Calculated properties

Ca2SnGeTe4 (Pm)
functional: HSE06
calculated minimum direct energy gap: 1.05 eV

Cs8HgTl4In6 (R3c)
functional: HSE06
calculated minimum direct energy gap: 0.42 eV
calculated band gap with SOC: 0.38 eV

BaBi (P-62m)
functional: HSE06
calculated minimum direct energy gap: 0.88 eV

BaLa2ZnS5 (I4/mcm)
functional: HSE06
calculated minimum direct energy gap: 2.33 eV

Hf11Zr7N24 (Amm2)
functional: HSE06
calculated minimum direct energy gap: 0.99 eV
density: 9.72 g/cm3
energy relative to competing phases: 26 meV per atom

dilithium tungstate (C2)
functional: r2SCANh
calculated minimum direct energy gap: 4.65 eV
calculated band gap with SOC: 4.34 eV
density: 5.90 g/cm3
energy relative to competing phases: 53 meV per atom
measured: Li2WO4 (R-3): optical gap 4.1 eV (direct allowed Tauc fit, UV-Vis Kubelka-Munk Tauc plot)

MgZnO2 (P-4m2)
functional: HSE06
calculated minimum direct energy gap: 3.70 eV
measured: MgZnO2 (alloy, P63mc): band gap 4.5 eV (film)

LaSiBO5 stillwellite (P31)
functional: HSE06
calculated minimum direct energy gap: 7.18 eV